Task: estimate the HSE result for Ca2LaGa3HfSi2O14 [C2].
Answer: volume 12.8 Å3/atom

Q: What does r2SCAN+rVV10 give for Br₇Ca₂Rb₃ [I4/mmm, No. 139]?
A: The volume is 36.9 Å3/atom.

Q: What does r²SCAN give for chalcopyrite magnesium silicon arsenide?
A: The volume is 23.4 Å3/atom.

Task: estimate the r²SCAN result for GeHfLiO₆Ta [R3m, No. 160].
Answer: volume 13.2 Å3/atom

Task: estimate the r2SCAN+rVV10 result for nordenskiöldine (B₂CaO₆Sn).
Answer: volume 10.9 Å3/atom
When B2CaO6Sn (R-3) is measured, the volume is 10.96 Å³/atom (diffraction).

Task: estimate the r²SCAN result for Hf₂N₅ScSrY [R3m, No. 160].
Answer: volume 13.1 Å3/atom

Task: estimate the r²SCAN result for As₈B₄₈Ni [Cm, No. 8].
Answer: volume 9.2 Å3/atom

Task: estimate the HSE result for Ge₉Si₈ [R3̄m, No. 166].
Answer: volume 24.7 Å3/atom

Task: estimate the r²SCAN result for As₁₇Ni₂₀Te₈ [P3̄m1, No. 164].
Answer: volume 17.2 Å3/atom

Q: What does r²SCAN give for calcium metatantalate (CaTa₂O₆) [R3, No. 146]?
A: The volume is 13.1 Å3/atom.
In experiments on CaTa2O6 (Pnma), the volume is 12.41 Å³/atom (diffraction).

Q: What does r²SCAN give for Ga₂LiRh₃ [Cmmm, No. 65]?
A: The volume is 13.1 Å3/atom.

Task: estimate the r²SCAN result for Ta3Pt3WSe6S8 [P-3].
Answer: volume 21.4 Å3/atom